[r2SCAN+D4] triclinic SbSe7I (P-1): formation energy from the elements = -0.1 eV per atom
[r2SCAN] cubic Pt-Cu-Al compound Pt2CuAl (Fm-3m): ρ_calc = 14.50 g/cm3, E_coh per atom = 5.42 eV per atom, electronic density of states at the Fermi level N(E_F) = 0.45 per eV per atom
[r2SCANh] hexagonal molybdenum trichloride (P63/mcm): formation energy from the elements = -1.3 eV per atom [experiment: MoCl3 (phase not stated): formation enthalpy -94 kcal/mol]
[RPBE] quartz-type boron phosphate, compare: structure: bandgap computed using the RPBE functional = 6.94 eV
[r2SCAN+U] orthorhombic trivanadium pentoxide (Cmcm): V/N = 11 A^3/atom [experiment: V3O5 (C2/c): volume 10.17 Å³/atom (diffraction)]
[HSE06] rhombohedral barium lutetium tin oxide (BaLu2SnO6) (R3): formation energy from the elements = -2.9 eV per atom
[r2SCAN+D4] (Br2)(NH3)2 (C2/m): calculated lowest direct bandgap = 2.79 eV
[r2SCAN+rVV10] hexagonal yttrium scandium selenide (YScSe3) (P63/mmc): formation energy from the elements = -1.9 eV per atom
[HSE06] trigonal KLiSb2O6 (P-31m): calculated band gap = 5.0 eV
[r2SCAN] K3Na2Th2F13 (Amm2): formation energy from the elements = -3.7 eV per atom
[r2SCAN] rhombohedral La-Mg-Al compound La2MgAl3 (R-3m): total magnetic moment per atom = 0.0 μB/atom
[r2SCAN+U] orthorhombic LiAg2BiNiO5 (Cmcm): ρ_calc = 7.00 g/cm3, energy relative to competing phases = 9 meV atom⁻¹